Experiment gives FeB4 (Pnnm) a volume of 7.28 Å³/atom (diffraction).
Task: estimate the r²SCAN result for FeB4 (Pnnm).
Answer: volume 7 Å³ per atom

Q: What does PET-MAD-S 1.6 (machine-learned potential) give for Cu2AuBi (#216)?
A: The volume is 18 Å³ per atom.

Task: estimate the r²SCAN result for ordered CdS0.25Se0.5Te0.25 (#156) (+0.5% biaxial strain in the (0001) plane).
Answer: volume 30 Å³ per atom

Task: estimate the PET-OMat-S (machine-learned potential) result for TiWO5 (#31) (-0.75% biaxial strain in the (100) plane).
Answer: volume 13 Å³ per atom